Crystal; Symmetry; Case; measured; Method; Remark; Result
TiCr2Co9; P4/mmm; -; -; MACE-MPA-0 (machine-learned potential); -; "arithmetic mean of the Voigt and Reuss shear moduli 107.8 GPa; modulus of elasticity (Hill average) 272.7 GPa; elastic constant C11 284.4 GPa; elastic constant C12 139.2 GPa; elastic constant C13 149.2 GPa; elastic constant C33 293.7 GPa"
La3NbO7; Pnma; +1.2% biaxial strain in the (100) plane; La3NbO7 (Pnma): a = 7.747, b = 11.149, c = 7.611 Å (diffraction, on the paper's own axes); r2SCAN; -; "lattice constant a 7.694 Å; unit-cell parameter b 11.30 Å; c-axis length 7.777 Å; density 6.104 g/cm3; avg. NN distance rNN 2.168 Å; minimum first-shell coordination distance d_min of O 1.931 Å"
Cd6Si2NF; Fm-3m; -; -; PBEsol+U; -; electronic density of states near the Fermi level (within about 0.2 eV) 0.386 states/eV per atom
YInRu2O7; Imma; -; -; r2SCAN; not the ground state; "electronic density of states near the Fermi level (within about 0.4 eV) 0.238 states/eV per atom; spin polarization around the Fermi energy -95.07 %; highest spin moment of any atom 1.345 Bohr magnetons"
NaZnAsO4; I-4; -; -; PBEsol; -; electron effective mass m* 0.43 mₑ
BaPdAs; P-6m2; -; -; RPA@r2SCAN; -; enthalpy of formation -1.02 eV/atom
ordered Mg0.2Hg0.8Se0.2Te0.8; Imm2; -; -; r2SCAN; -; "density 6.919 g/cm3; avg. NN distance rNN 2.788 Å; lattice constant a 4.605 Å; unit-cell parameter b 4.608 Å; c-axis length 32.03 Å; mean bond length between the Mg site and its 4 nearest neighbours 2.791 Å"
Sn3Ge2Si7; P3m1; -; -; r2SCAN; -; atomic volume 24.0 Å³ per atom
Y4CuZnGa2; R-3m; -; -; PET-OMat-S (machine-learned potential); -; atomic volume 22.5 Å³ per atom
Sc3CoGa3Ge2; P-62m; under uniaxial strain of -0.75% in the [1-100] direction; -; r2SCAN; -; "lattice constant a 6.595 Å; c-axis length 3.945 Å; density 6.098 g/cm3; avg. NN distance rNN 2.566 Å; minimum first-shell coordination distance d_min of Sc 2.630 Å; longest center-to-vertex distance in the Sc coordination polyhedron 3.147 Å"
LaPtGaN; P4/nmm; -; -; HSE06; -; calculated energy gap 0.00 eV
CaYFe2O5; P4/mmm; cell parameters taken from BaYFe2O5; -; r2SCAN; -; magnetic moment 0.98 μ_B/atom
AlB2-type CrB2; -; +3% (0001) biaxial strain; -; PET-OMat-S (machine-learned potential); -; "ΔE vs. the undeformed cell 22.71 meV/atom; average in-plane stress (tensile positive) 15.70 GPa"
CaInNiO4; P2_12_12_1; -; -; PBE+U; -; magnetic moment 0.00 μ_B/atom
CaCuO2; P2_1/m; at 2 gigapascals; -; CHGNet 0.3.0 (machine-learned potential); -; atomic volume 12.6 Å³ per atom
MgFe6As4; P-6m2; -; -; PET-OMat-S (machine-learned potential); -; "arithmetic mean of the Voigt and Reuss shear moduli 67.75 GPa; modulus of elasticity (Hill average) 178.3 GPa; elastic constant C11 260.4 GPa; elastic constant C12 102.8 GPa; elastic constant C13 133.1 GPa; elastic constant C33 199.4 GPa"